DFT results

Calculations on rhombohedral Zr₇Ca₂O₁₆ [No. 148] with HSE yield a computed band gap of 5.49 eV.
With r2SCANh, we obtain for tetragonal Sn₅InIr₄TiSc₄Li₅ [No. 82] a computed band gap of 1.29 eV.
Calculations on LaZnPO [P4/nmm] with HSE yield a computed band gap of 1.41 eV. Experiment gives LaZnPO (P4/nmm) a band gap of 1.5 eV (approximate).
With HSE, we obtain for orthorhombic SnIrP [No. 31] a computed band gap of 0.34 eV.
Calculations on triclinic CuLiAsP₃ [No. 2] with HSE yield a computed band gap of 0.93 eV.
With HSE, we obtain for cubic PtLuN [No. 216] a computed band gap of 0.00 eV.
Calculations on cubic AlIn₃P₄ [No. 215] with HSE yield a computed band gap of 2.02 eV. In the lab, AlIn3P4 (alloy, P63mc) shows a band gap of 2.05 eV (nanostructure, 300 K, cathodoluminescence).
Calculations on rhombohedral MnZnO₃ [No. 161] with HSE yield a computed band gap of 2.21 eV.
Calculations on Ba6Mg12Bi11Sb [P31m] with HSE yield a computed band gap of 1.14 eV.
Calculations on rhombohedral In₂Sr₂Ba₃Se₆ [No. 166] with HSEsol yield a computed band gap of 1.02 eV.
With r2SCAN+rVV10, we obtain for monoclinic Nd₃TlCs₂Te₆ [No. 12] (remark: 4f levels left out) a computed band gap of 1.59 eV.
Calculations on monoclinic LuGdO₃ [No. 5] with HSE yield a computed band gap of 5.29 eV.
Calculations on zinc-blende germanium carbide with HSE yield a computed band gap of 2.39 eV.
Calculations on monoclinic GaInTl₂Te₄ [No. 15] with HSE yield a computed band gap of 1.08 eV. In experiments on GaInTl2Te4 (alloy, I4/mcm), the band gap is 0.85 eV (thermal gap from resistivity and Hall carrier density).
With HSEsol, we obtain for wurtzite cadmium(II) selenide a computed band gap of 1.48 eV. When CdSe (P63mc) is measured, the band gap is 1.7 eV (hexagonal).
With r²SCAN, we obtain for orthorhombic CdHg₂ [No. 58] a computed band gap of 0.00 eV.
With r²SCAN, we obtain for tetragonal Ni₄YAs₂ [No. 136] a computed band gap of 0.00 eV.
Calculations on GaSO3Cl2F [P-1] with r2SCAN0 yield a computed band gap of 7.40 eV.
With HSE, we obtain for orthorhombic Al₆Sb₄Te₃ [No. 44] a computed band gap of 0.68 eV.
With r2SCANh, we obtain for wolframite-type zinc molybdenum oxide a computed band gap of 3.40 eV. Experimentally, it has a band gap of 3.22 eV (wolframite).
With DD-RSH-CAM with spin-orbit coupling, we obtain for hexagonal K₃Ta₃O₁₂B₂ [No. 189] a computed band gap of 5.73 eV. Experimentally, it has a band gap of 4.1 eV (powder, solid-state synthesis, later study).
Calculations on tetragonal RuAgO₄ [No. 88] with HSE yield a computed band gap of 0.49 eV.
With r²SCAN, we obtain for trigonal Mg₃SrTe₄ [No. 156] a computed band gap of 1.89 eV.
With r2SCAN+rVV10, we obtain for tetragonal Zr₄YN₄ [No. 87] a computed band gap of 0.00 eV.
Calculations on TmCr6GaGe5 [Pm] with r²SCAN (remark: 4f levels left out) yield a computed band gap of 0.00 eV.
With HSE, we obtain for tetragonal Bi₄O₄SeCl₂ [No. 139] a computed band gap of 1.50 eV.
Calculations on monoclinic NiTi₂Si₂ [No. 12] with r²SCAN yield a computed band gap of 0.00 eV.
With r²SCAN, we obtain for hexagonal CrMoC₂ [No. 187] a computed band gap of 0.00 eV.
With HSE, we obtain for rhombohedral UKS₂ [No. 166] a computed band gap of 0.49 eV.
Calculations on gallium(III) antimonide with QSGW yield a computed band gap of 0.99 eV. As measured, it has a band gap of 0.68 eV (zinc-blende, direct).
With revTPSS, we obtain for rhombohedral AlFe₃Zr₂ [No. 166] a computed band gap of 0.00 eV.
With HSE, we obtain for orthorhombic magnesium silicon nitride [No. 26] a computed band gap of 4.75 eV. In experiments on MgSiN2 (wurtzite-type superstructure, orthorhombic, Pna21), the band gap is 5.6 eV (powder, X-ray absorption and emission spectroscopy).